Calculated properties

crystal; symmetry; theory; remark; result; experiment
Zn4V2O9; P21; HSE; -; calculated least direct gap 4.01 eV; -
AcAlO3; Pm-3m; HSE; -; calculated least direct gap 5.59 eV; -
BaCa2MgSi2O8; P-3; HSE; -; "calculated least direct gap 7.05 eV; density 4.07 g/cm³; energy above competing phases 12 meV/atom"; -
Sn2WO5; P21/c; HSE; -; calculated least direct gap 3.00 eV; -
Ag8Sn3WTe4S8; Cm; HSE; -; calculated least direct gap 1.14 eV; -
NaCuSe2; Pnnm; HSE; -; "calculated least direct gap 1.47 eV; calculated band gap with spin-orbit coupling 0.81 eV"; -
SrCu2O4; I41/a; r²SCAN+rVV10; -; "calculated least direct gap 1.06 eV; calculated band gap with spin-orbit coupling 1.03 eV"; -
As2Te2Se; R-3m; HSE; -; calculated least direct gap 0.76 eV; -
alpha-LiGaO2; R-3m; HSE06+D3; -; "calculated least direct gap 6.46 eV; calculated band gap with spin-orbit coupling 6.24 eV; density 5.33 g/cm³; energy above competing phases 11 meV/atom"; "LiGaO2 (Pna21): band gap = 5.6 eV (powder, optical band gap), band gap = 5.2 eV; LiGaO2 (phase not stated): density = 4187 kg/m³ (single crystal, orthorhombic 2mm)"
Sr2HoTaO6; Fm-3m; r²SCAN; 4f levels left out; calculated least direct gap 4.06 eV; -
ordered In0.75Al0.25P; I-42m; HSE; -; "calculated least direct gap 2.05 eV; calculated band gap with spin-orbit coupling 2.01 eV"; In0.75Al0.25P (alloy, P63mc): band gap = 2.05 eV (nanostructure, 300 K, cathodoluminescence)
Ga2SnTe; I-42d; HSE06+D3; -; "calculated least direct gap 0.88 eV; calculated band gap with spin-orbit coupling 0.68 eV; density 5.58 g/cm³; energy above competing phases 46 meV/atom"; -